First-principles data

With r²SCAN+U+rVV10, we obtain for C2H10MoN2O10S2 (C2/c) a cell volume per atom of 9 Å³/atom. In experiments on C2H10MoN2O10S2 (C2/c), the volume is 9.45 Å³/atom (293 K, diffraction).
Calculations on ZnIrAsO6 (P-31c) with r²SCAN yield a cell volume per atom of 10 Å³/atom.
Calculations on ordered Mg0.5Hg0.5Se (P1) with r²SCAN+rVV10 yield a cell volume per atom of 26 Å³/atom.
Calculations on Sr2NiPtO6 (C2/m) with r²SCAN+U yield a cell volume per atom of 12 Å³/atom.
With r²SCAN, we obtain for copper molybdate (CuMoO4) (Cmcm) a cell volume per atom of 13 Å³/atom. In experiments on CuMoO4 (P-1), the volume is 11.13 Å³/atom (diffraction).
Calculations on Rb2BeCl4 (P21/m) with r²SCAN+rVV10 yield a cell volume per atom of 27 Å³/atom.
Calculations on C10H10K2O8S2 (P2_1/c) with r²SCAN+rVV10 yield a cell volume per atom of 11 Å³/atom.
Calculations on SrRuSn3 (I4mm) with r²SCAN yield a cell volume per atom of 26 Å³/atom.
With r²SCAN, we obtain for VRhGa (P-62m) a cell volume per atom of 14 Å³/atom.
Calculations on Mg3CuGe2 (Pnma) with r²SCAN yield a cell volume per atom of 19 Å³/atom.
With r²SCAN, we obtain for Mg4Pt5Cu (P4/mmm) a cell volume per atom of 15 Å³/atom.
Calculations on NiRhO4 (Cmmm) with r²SCAN+U yield a cell volume per atom of 10 Å³/atom.
Calculations on LaIr2Ge2 (I4/mmm) with r²SCAN yield a cell volume per atom of 19 Å³/atom.
Calculations on Zr2Ni2InSb (Pm) with r²SCAN yield a cell volume per atom of 19 Å³/atom.
With r²SCAN, we obtain for Li2HfAsP (P3m1) a cell volume per atom of 18 Å³/atom.
With r²SCAN+rVV10, we obtain for FrNa2NbSe4 (I-42m) a cell volume per atom of 33 Å³/atom.
Calculations on TiPt (P21/m) with r²SCAN yield a cell volume per atom of 16 Å³/atom. Measurements on TiPt (Pm-3m) find a volume of 16.26 Å³/atom (diffraction).
With r²SCAN, we obtain for Zr3Ir (I-42m) a cell volume per atom of 21 Å³/atom. Measurements on it find a volume of 20.59 Å³/atom (diffraction).
Calculations on Hf3Cu4Si2 (P-62m) with r²SCAN yield a cell volume per atom of 15 Å³/atom.
With r²SCAN, we obtain for YMg6Zr (P4/mmm) a cell volume per atom of 24 Å³/atom.
With r²SCAN, we obtain for LiMnHfS4 (Imma) a cell volume per atom of 20 Å³/atom.
Calculations on SrPt3Sn2 (P6/mmm) with r²SCAN yield a cell volume per atom of 21 Å³/atom.
Calculations on RbK2PaS4 (P2/m) with r²SCAN+rVV10 yield a cell volume per atom of 29 Å³/atom.
With r²SCAN+U, we obtain for PaPuO4 (R-3m) a cell volume per atom of 14 Å³/atom.
Calculations on Rh2B (Pnma) with r²SCAN yield a cell volume per atom of 11 Å³/atom.
Calculations on TlCrGeTe3 (P2_1/m) with r²SCAN+rVV10 yield a cell volume per atom of 29 Å³/atom.
With r²SCAN+rVV10, we obtain for Y3SbSe6 (Cmc2_1) a cell volume per atom of 27 Å³/atom.
With r²SCAN, we obtain for Sr8Rh2Pd (P-1) a cell volume per atom of 40 Å³/atom.
Calculations on Ba2Co(OH)6 (P2_1/c) with r²SCAN+U yield a cell volume per atom of 11 Å³/atom. In experiments on it, the volume is 10.73 Å³/atom (298 K, diffraction).
Calculations on CaScAu4Al2 (R-3m) with r²SCAN yield a cell volume per atom of 19 Å³/atom.
Calculations on Pb3MgCl8 (R-3m) with r²SCAN+rVV10 yield a cell volume per atom of 29 Å³/atom.
With r²SCAN, we obtain for MgCoGa4 (Pmma) a cell volume per atom of 16 Å³/atom.